First-principles data

rhombohedral Na₂O₈PbRu₃ [R3m] by HSE06 => computed E_gap 1.2 eV
orthorhombic CaCsF₆Tl [Imma] by r²SCAN => computed E_gap 4.0 eV
orthorhombic CrN [Cmcm] by HSE06 => computed E_gap 2.5 eV
orthorhombic Se₃Zr [Cmcm] by HSE06 => computed E_gap 1.0 eV [experimental value: Se3Zr (Se3Zr type, P21/m): optical gap = 1.25 eV]
RbCoPaS3 [Cmcm] by HSE06 => computed E_gap 1.1 eV
DyI2Cl [C2/m] by HSE06 (remark: 4f levels left out) => computed E_gap 3.8 eV
triclinic C₂₂H₁₃ClN₂ [P1̄] by HSE06 => computed E_gap 2.8 eV
monoclinic BiKP₂S₇ [P2₁/c] by HSE06 => computed E_gap 3.2 eV
monoclinic GeSeTe [P2₁/m] by HSE06 => computed E_gap 0.0 eV
cubic Ba₂HfO₆Sn [Fm3̄m] by HSE06 => computed E_gap 5.8 eV
orthorhombic Ca₂O₄Pb [Pbam] by HSE06 => computed E_gap 2.8 eV [experimental value: band gap = 2.94 eV (orthorhombic, powder)]
tetragonal AcBaCrO₄ [I4mm] by HSE06 => computed E_gap 3.9 eV
monoclinic F₂Mg₅O₈Si₂ [P2₁/c] by HSE06 => computed E_gap 7.0 eV
orthorhombic CeCl₅Fr [Immm] by HSE06 => computed E_gap 3.0 eV
trigonal Ba₃MnO₉Pu₂ [P321] by r²SCAN+U => computed E_gap 1.1 eV
orthorhombic Co₃Ga [Immm] by r²SCAN => computed E_gap 0.0 eV
hexagonal BBi₃O₉Te [P6₃] by HSE06 => computed E_gap 4.0 eV
tetragonal Cu₂O₄Zn [I4₁/amd] by GW (G₀W₀@r²SCAN) => computed E_gap 1.7 eV
Ti4IrAl [C2/m] by r²SCAN => computed E_gap 0.0 eV
orthorhombic CuKLu₂S₄ [Cmcm] by HSE06 => computed E_gap 2.0 eV
monoclinic Br₅KZn₂ [P2₁/m] by HSE06 => computed E_gap 4.4 eV
TaTl3Po4 [I-43m] by HSE06 => computed E_gap 1.6 eV
monoclinic MnMoO₆Sr₂ [C2/c] by r²SCAN+U => computed E_gap 0.8 eV
orthorhombic BeCrS₃Tl [Cmcm] by HSE06 => computed E_gap 1.7 eV